Simulation summary

[r²SCAN+rVV10] NbBr2Cl3 (space group C2/m): cell volume per atom = 27.9 Å³ per atom
[hybrid DFT (HSE06)] AgBiP2S6 (space group R3): theoretical band gap = 2.96 eV [observed: AgBiP2S6 (P-1): band gap = 1.7 eV (powder, 295 K, diffuse reflectance)]
[DFT (r2SCAN)] LiMoB4 (space group P6/mmm): cell volume per atom = 8.9 Å³ per atom
[r²SCAN+rVV10] CsHf2Se3F3 (space group P-3): formation enthalpy = -2.60 eV per atom
[r²SCAN+rVV10] TlC2O2 (space group C2/m): total magnetic moment per atom = 0.00 μB per atom
[DFT (r2SCAN)] ThNiC2 (space group Amm2): formation enthalpy = -0.32 eV per atom
[DFT (r2SCAN)] Li3CuBr3Cl (space group P3m1): density = 3.22 g/cm3, energy relative to competing phases = 20 meV/atom, cohesive energy (E_coh) = 3.20 eV per atom
[r²SCAN+rVV10] LiBaBr3 (space group Ama2): lowest optical phonon frequency at Γ = 50 cm-1, maximum zone-center phonon frequency with LO-TO splitting = 317 cm-1, mean polar phonon frequency = 104 cm-1